1. TaW2 (space group Fmmm), biaxial ε∥ = +1.5%, (001) plane: PBE volume per atom 17.0 Å³/atom
2. ordered Si0.5Ge0.5 (space group P3m1): PBEsol volume per atom 21.4 Å³/atom
3. Mg2CdO3 (space group C2/m): LDA volume per atom 10.4 Å³/atom
4. NaCl (space group P63/mmc), P-62m symmetry prior to optimization: PBE volume per atom 23.5 Å³/atom; vs expt.: NaCl (Fm-3m): volume = 22.43 Å³/atom (diffraction)
5. Sr2MgIrO6 (space group Fm-3m), biaxial ε∥ = +2%, (111) plane: PBE volume per atom 12.9 Å³/atom
6. CdNiPCl (space group I-4m2): PBE volume per atom 19.9 Å³/atom
7. Na2AuAgZn2 (space group P-6m2): SevenNet-l3i5 (machine-learned potential) (remark: doubtful: it relaxed to a cell whose proportions differ from the given one's by over 8%) volume per atom 19.4 Å³/atom
8. Ga2Al2SbAs3 (space group Fmm2), 1 GPa: GFN1-xTB (tight binding) volume per atom 23.5 Å³/atom
9. tetragonal SrC2 (space group I4/mmm): PET-OMAD-S (machine-learned potential) volume per atom 18.4 Å³/atom; vs expt.: volume = 19.09 Å³/atom (diffraction)
10. MgSn2O5 (space group Cmcm), -1% uniaxial strain parallel to [010]: PBEsol volume per atom 13.0 Å³/atom
11. W3Ni2Al4 (space group C222), at 7.5 GPa: EAM (force field) volume per atom 14.6 Å³/atom
12. SnSi2Ge3 (space group Cm): RPBE volume per atom 25.3 Å³/atom
13. W2IrPt (space group Pmm2), +1% uniaxial strain parallel to [010]: r²SCAN volume per atom 15.2 Å³/atom
14. rock-salt ScBi (space group Fm-3m): optB88-vdW volume per atom 27.2 Å³/atom
15. BaMg2S3 (space group Cmcm): PBE volume per atom 26.9 Å³/atom
16. C5Si (space group P3m1), -1.5% biaxial strain in the (0001) plane: r²SCAN volume per atom 7.1 Å³/atom